First-principles data

crystal, symmetry, method, result, lab value
Ca3Pd5Ga6, "Pmmn, #59", r2SCAN, ⟨q_Bader⟩(Ca) 1.39 e; ⟨q_Bader⟩(Pd) -0.97 e; ⟨q_Bader⟩(Ga) 0.11 e, -
Mn2CoGe, "Imm2, #44", r2SCAN, total magnetic moment per atom 0.0 μB per atom, "Mn2CoGe (F-43m): saturation moment per atom 0.7475 μB (polycrystal, 5 K, SQUID)"
SrNiSb, "C2/m, #12", r2SCAN+rVV10, Ni 3d PDOS per atom integrated over occupied states 9.0; centroid of the occupied Ni 3d PDOS (EF = 0) -1.61 eV; Sb 5s PDOS per atom integrated over occupied states 1.7; centroid of the occupied Sb 5s PDOS (EF = 0) -9.66 eV; Sb 5p PDOS per atom integrated over occupied states 4.3; centroid of the occupied Sb 5p PDOS (EF = 0) -2.88 eV, -
AuSnTe4, P2/m, r2SCAN+rVV10, nearest-neighbour Au–Te distance 2.69 Å; shortest Te–Te distance 2.77 Å; nearest-neighbour Sn–Te distance 2.99 Å, -